non-SCC DFTB (tight binding) run on orthorhombic tridymite (SiO2) (C2221, No. 20), (001) biaxial strain, ε∥ = +2%, ε⊥ = 0 (remark: without LO-TO splitting) finished: highest zone-center phonon frequency = 1243 cm-1; vs experiment: unstrained SiO2 (rutile (stishovite), P42/mnm): highest zone-centre phonon 967 cm⁻¹ (Raman scattering)
SevenNet-l3i5 (machine-learned potential) run on Ta2Cu (P4/mmm) (remark: doubtful: it relaxed to a cell whose proportions differ from the given one's by over 8%; without LO-TO splitting) finished: highest zone-center phonon frequency = 221 cm-1
vdW-DF-cx run on 3R-GaSe, (0001)-plane biaxial strain: +3% (remark: without LO-TO splitting) finished: highest zone-center phonon frequency = 296 cm-1; vs experiment: unstrained GaSe (γ, R3m): highest zone-centre phonon 307.4 cm⁻¹ (single crystal, 298 K, A1 mode, Raman scattering)
SevenNet-l3i5 (machine-learned potential) run on tetragonal NaYGe2O6 (P4/mmm, No. 123) (remark: without LO-TO splitting) finished: highest zone-center phonon frequency = 758 cm-1